First-principles data

MgGeO3 in P21/m / LDA (remark: doubtful: it includes the strain energy of another functional's geometry) / ΔE_f -2.38 eV atom⁻¹ [experiment: MgGeO3 (phase not stated): formation enthalpy -1208.3 kJ/mol (298 K)]
monoclinic W2SnS5Te in Cm, #8 / HLE17 / effective mass of electrons 2.01 m0
trigonal Ba3CaSn2O9 in P-3m1, #164, -3% biaxial strain in the (10-10) plane / r²SCAN / lattice parameter c 7.199 Å / density ρ 6.226 g cm⁻³ / mean NN distance 2.215 Å / shortest Ba nearest-neighbour distance 2.890 Å / longest Ba bond length in the first coordination shell 3.078 Å / lattice strain perpendicular to the (10-10) planes 3.135 %
cubic Ni2CuPb in Fm-3m, #225 / PBEsol / ΔE_f 0.15 eV atom⁻¹
monoclinic Cs3Tl2GaO6 in C2/m, #12, +1.5% biaxial strain in the (010) plane / revPBE0 / calculated band gap 3.07 eV
rhombohedral ordered Mg0.375Zn0.625S in R3m, #160 / r²SCAN / effective mass of electrons 0.22 m0
monoclinic MgPb3S4 in C2/m, #12, +1% biaxial strain in the (001) plane / TPSSh / calculated lowest direct bandgap 1.805 eV
cubic FeSi2 in Fm-3m, #225 / r²SCAN / cell volume per atom 12.7 Å³/atom [experiment: FeSi2 (P4/mmm): volume 12.88 Å³/atom (diffraction)]
hexagonal Cu2SnSb in P-6m2, #187 / vdW-DF2 / ΔE_f 0.15 eV atom⁻¹
ZrPd2Al in P63/mmc / r²SCAN / density ρ 8.041 g cm⁻³ / mean NN distance 2.648 Å / lattice parameter a 4.285 Å / lattice parameter c 8.600 Å / mean bond length between the Zr site and its 8 nearest neighbours 2.859 Å
cubic LiHfRhPb in F-43m, #216 / RPA@r2SCAN / ΔE_f -0.52 eV atom⁻¹
Ba4GeTeIBr in Imma, Imma order with 100% unlike pairs / SevenNet-l3i5 (machine-learned potential) / ΔE_f -1.49 eV atom⁻¹